{"compound": "Ba2Ti2SnO8", "space_group": "C2/m", "method": "LDA+U", "cell volume per atom [A^3/atom]": 15}
{"compound": "tetragonal Lu3O4I", "space_group": "P4/mmm", "method": "LDA", "electron effective mass [m_0]": 0.82}
{"compound": "Pt5NiAs", "space_group": "P4/mmm", "method": "r2SCAN+rVV10", "theoretical electronic band gap [eV]": 0.0}
{"compound": "rhombohedral Cd6S5Te", "space_group": "R3", "system": "under 1.5 GPa", "method": "r²SCAN", "cell volume per atom [A^3/atom]": 26}
{"compound": "rhombohedral SrMg2Sb2O8", "space_group": "R-3", "method": "revTPSS", "theoretical electronic band gap [eV]": 2.2}
{"compound": "Mo4GeC2P", "space_group": "P-6m2", "method": "SCAN+rVV10", "cell volume per atom [A^3/atom]": 13}
{"compound": "ZrAu2Al", "space_group": "P63/mmc", "system": "-2.4% biaxial strain in the (0001) plane", "method": "PBEsol", "theoretical electronic band gap [eV]": 0.0}
{"compound": "InSb", "space_group": "P-6m2", "experimental value": "InSb (zincblende, F-43m): density 5.7751 g/cm³ (300 K)", "method": "r²SCAN", "density [g/cm³]": 7.269, "⟨dNN⟩ (Sb site, 12-fold coordination) [Å]": 3.368}
{"compound": "tetragonal Ca-Pd-Ag-Sn compound CaPdAgSn2", "space_group": "I-4m2", "method": "LAK", "cell volume per atom [A^3/atom]": 25}
{"compound": "orthorhombic ordered Li4Sn0.5Ge0.5O4", "space_group": "Amm2", "system": "+3% shear deformation between [010] and [001]", "method": "PBEsol", "hole conductivity effective mass (directional harmonic mean) [m_0]": 1.509, "median ħω of optical transitions [eV]": 9.076, "strain energy per atom [meV per atom]": 1.165, "τ_shear [GPa]": 1.235}
{"compound": "ThSnTe3", "space_group": "P21/m", "method": "MS1", "formation energy per atom [eV atom⁻¹]": -0.8}
{"compound": "tetragonal Cs3GaF6 (cesium gallium fluoride)", "space_group": "I4/mmm", "method": "SevenNet-l3i5+D3(BJ) (machine-learned potential)", "C11 [GPa]": 38.38, "C12 [GPa]": 6.80, "C13 [GPa]": 24.13, "C33 [GPa]": 65.82, "C44 [GPa]": 7.35}
{"compound": "Li2O", "space_group": "Pnma", "system": "+0.75% uniaxial strain along [001]", "experimental value": "unstrained Li2O (Fm-3m): volume 8.23 Å³/atom (diffraction)", "method": "r²SCAN", "cell volume per atom [A^3/atom]": 8}
{"compound": "W3VSe8", "space_group": "P-6m2", "system": "+1.6% biaxial strain in the (10-10) plane", "method": "PBEsol+DMFT", "largest paramagnetic-state d-shell local moment at long times [Bohr magnetons]": 0.601, "maximum short-time (τ = 0) d-shell moment [Bohr magnetons]": 1.888, "QP mass enhancement": 1.547}
{"compound": "monoclinic ordered Hf0.5Zr0.5NbO4", "space_group": "Cm", "method": "r²SCAN", "formation energy per atom [eV atom⁻¹]": -3.3}
{"compound": "orthorhombic Na2MnS2 (sodium manganese sulfide)", "space_group": "Ibam", "system": "using the Na2CoS2 cell parameters", "method": "r²SCAN", "Hill shear modulus [GPa]": 16.66, "polycrystalline Young's modulus (Hill) [GPa]": 44.72, "maximum local spin moment [Bohr magnetons]": 4.258, "Poisson's ratio from the Hill-averaged bulk and shear moduli": 0.342, "longitudinal wave velocity of the polycrystalline aggregate [km s⁻¹]": 5.075, "transverse elastic wave velocity in the polycrystal [km s⁻¹]": 2.485}
{"compound": "tetragonal Co-Fe-Al compound Co2FeAl4", "space_group": "I4mm", "method": "r²SCAN", "cell volume per atom [A^3/atom]": 13}
{"compound": "orthorhombic Ca2SnSe4 (calcium tin selenide)", "space_group": "Cmmm", "method": "PBEsol", "hole conductivity effective mass (directional harmonic mean) [m_0]": 0.322, "Hill shear modulus [GPa]": 22.80, "polycrystalline Young's modulus (Hill) [GPa]": 56.67, "median ħω of optical transitions [eV]": 4.719, "Poisson's ratio from the Hill-averaged bulk and shear moduli": 0.243}
{"compound": "CoNi2Si2", "space_group": "I4/mmm", "method": "PBEsol", "formation energy per atom [eV atom⁻¹]": -0.2}
{"compound": "monoclinic ordered SrMg0.25Zn0.75Ge", "space_group": "C2/m", "method": "r²SCAN", "formation energy per atom [eV atom⁻¹]": -0.6}
{"compound": "orthorhombic SrLuCuS2Se", "space_group": "Cmcm", "method": "WC", "remark": "doubtful: it includes the strain energy of another functional's geometry", "formation energy per atom [eV atom⁻¹]": -1.7}
{"compound": "rhombohedral Li2SiSeO6", "space_group": "R3", "method": "AFQMC", "E_coh per atom [eV atom⁻¹]": 4.633}
{"compound": "cubic Ta-Cu compound TaCu", "space_group": "Pm-3m", "method": "r²SCAN", "bulk modulus B0 [GPa]": 204}
{"compound": "Ta5VAu2", "space_group": "P-4m2", "method": "MACE-MPA-0 (machine-learned potential)", "Hill shear modulus [GPa]": 70.70, "polycrystalline Young's modulus (Hill) [GPa]": 189.5, "C11 [GPa]": 324.1, "C12 [GPa]": 126.5, "C13 [GPa]": 134.3, "C33 [GPa]": 345.1}